## HfBaN2 (R3m)
GGA-PBEsol results
lowest optical phonon at the zone centre (negative if imaginary): 69.79 cm⁻¹
mean electronic relative permittivity: 7.154

## Be4TeO7 (F-43m), biaxially strained by -0.5% in the (111) plane
HSE06@PBE results
calculated smallest direct gap: 3.352 eV

## Ru2ZrBa3O9 (P-3m1)
GGA-PBEsol results
density of states within about 0.4 eV of the Fermi level: 0.311 states/eV per atom
spin polarisation near the Fermi level: -22.69 %
largest spin moment on one atom: 1.337 μB

## anatase-type ZrO2 (I41/amd), -3% biaxial strain in the (110) plane
r²SCAN results
calculated smallest direct gap: 4.506 eV
measured: unstrained ZrO2 (monoclinic, P21/c): smallest direct gap 5.3 eV (electron energy loss spectroscopy)

## Nb2Sn2PtS10 (Cm)
GGA-PBEsol results
remark: doubtful: it includes the strain energy of another functional's geometry
energy of formation: -0.79 eV/atom

## CsO3Cl (Pmn2_1), biaxially strained by +4.5% in the (100) plane
DFT-LDA results
calculated smallest direct gap: 4.657 eV

## NbPI (P3m1)
DFT-LDA results
energy of formation: -0.51 eV/atom

## NaK2Cl3 (P-3m1), biaxially strained by +1.2% in the (0001) plane
r²SCAN+D3(BJ) results
energy relative to the unstrained cell: 0.510 meV/atom
mean in-plane stress, positive in tension: 0.379 GPa

## Cr5Te8 (P-3m1), at 2 GPa
GGA-PBE results
change in volume: -5.564 %

## AuAg7InBi (Pm)
GGA-PBEsol results
density of states within about 0.2 eV of the Fermi level: 0.285 states/eV per atom

## Nb2Se5 (I4/mmm), pressurized to 2 GPa
GFN1-xTB (tight binding) results
remark: doubtful: it relaxed to a cell whose proportions differ from the given one's by over 8%
density of states within about 0.2 eV of the Fermi level: 0.898 states/eV per atom

## strontium aluminum niobate (P4/mmm)
DFT-LDA results
volume: 11.7 Å³/atom

## AlGaInN3 (Cm)
GGA-PBEsol results
volume: 12.3 Å³/atom

## Sr2ZrTiO6 (I4/m)
SevenNet-l3i5 (machine-learned potential) results
volume: 13.3 Å³/atom

## Ti2SiGe (C2/m), biaxially strained by -1% in the (001) plane
GGA-PBEsol results
lattice constant a: 5.609 Å
lattice constant b: 7.461 Å
lattice constant c: 2.857 Å
density: 5.540 g/cm³
mean distance to the nearest neighbour: 2.606 Å
shortest distance from Ge to its first shell of neighbours: 2.606 Å

## GdNi2B2C (I4/mmm)
GGA-PBE results
density of states within about 0.2 eV of the Fermi level: 0.475 states/eV per atom
spin polarisation near the Fermi level: -8.93 %
largest spin moment on one atom: 6.760 μB

## luzonite Ga3AlAs4
DFT-LDA results
remark: without LO-TO splitting
top optical phonon: 362 cm-1

## Si2GeO6 (C2), +1.5% biaxial strain in the (001) plane
HSE06@PBE results
calculated smallest direct gap: 6.624 eV

## AlGaIn2As4 (Pmm2), at the lattice parameters of In2GaAlSb4
GGA-PBE results
lowest optical phonon at the zone centre (negative if imaginary): 54.77 cm⁻¹

## ZnBeS2 (P3m1), biaxially strained by -1.5% in the (0001) plane
GW (G0W0 from PBE) results
calculated smallest direct gap: 4.352 eV

## Pb4CuP3 (P-6m2), pressurized to 1 GPa
DFT-LDA results
density of states within about 0.2 eV of the Fermi level: 0.604 states/eV per atom

## Ag2GeS3 (Cmc2_1)
MACE-MPA-0+D3(BJ) (machine-learned potential) results
energy of formation: -0.27 eV/atom
measured: formation enthalpy -198 kJ/mol, or -0.342 eV/atom (298 K, EMF)

## Ag3CdNiSe4 (P-43m), -0.5% uniaxial strain along [001]
GGA-PBE results
density: 5.899 g/cm³
mean distance to the nearest neighbour: 2.565 Å
shortest distance from Se to its first shell of neighbours: 2.498 Å
longest distance from Se to its first shell of neighbours: 2.794 Å
mean transverse strain: 0.216 %

## InAl3N4 (P3m1), at 8 GPa
PET-OMat-S (machine-learned potential) results
volume: 11.4 Å³/atom